formula	space group	system	method	theoretical VBM–CBM gap [eV]	experimental value
Al2TaTi	Pmmm	(1 1 0) facet, thickness t = 4.6 Å	GGA-PBE	0.00	-
Rb4Ca3CdCl12	Im-3m	-	LDA	4.41	-
InGa2AlP4	Cm	-	GGA-PBE	1.42	-
Cu5Ni	C2/m	(0 1 0) facet, thickness t = 7.2 Å	r²SCAN	0.00	-
Hf3S8Zr	P2/m	isolated sheet, 1L	rev-vdW-DF2	1.19	-
LuO7Si2Y	C2	-	HSEsol	6.46	-
Ge5Si3	P-43m	-	rSCAN	0.64	-
zinc-blende MgSe	-	-	PBE+D3(BJ)+SOC	2.54	band gap 4.05 eV (zinc blende, 300 K)
BiSbSeTe2	R3m	-	HSEsol	0.43	-
HfSSe	Cm	isolated sheet, 1L	LDA	0.57	-
V2MoO8	Cm	-	B3LYP	2.49	-
HfO4Ti	Pmmm	-	LDA	1.78	HfO4Ti (orthorhombic, Pbcn): optical gap 3.42 eV (film, annealed, indirect allowed transition, XPS Hf:Ti 0.38:0.62, optical absorption)
BInPSb	P3m1	(11-20) facet, thickness t = 5.8 Å	PBE0@PBE	1.36	-
Ag2AlSc	Fm-3m	-	GGA-PBE	0.00	-
As2Ga3P	Imm2	-	HSE06@PBE	1.74	-
Li4CaMgSi2	R3m	(11-20) surface, 11.2 Å film	r²SCAN+D4	0.38	-
KNiS2	C2/c	(001) surface, 10.2 Å film	GGA-PBE	0.00	-
AsAu2GaLi4	Cm	-	GGA-PBEsol	0.00	-
cubic OSZr	-	-	HSE06@PBE	3.81	-
Ge3N8Si3	Pm	-	HSE06	4.64	-
InAlPAs	Cc	(010) surface, 4.1 Å film	HSE06@PBE	2.56	-
stishovite (SiO2)	P42/mnm	(100) surface, 10.5 Å film	HSE06@PBE	6.69	bulk SiO2 (P42/mnm): optical gap 8.75 eV (single crystal, 290 K, optical absorption threshold)
ScAu3	P63/mmc	(0001) surface, 9.6 Å film	LDA	0.00	-
Al2O3	R3m	(11-20) facet, thickness t = 9.0 Å	r²SCAN	4.13	bulk Al2O3 (corundum (alpha), R-3c): optical gap 8.8 eV (300 K, optical spectroscopy)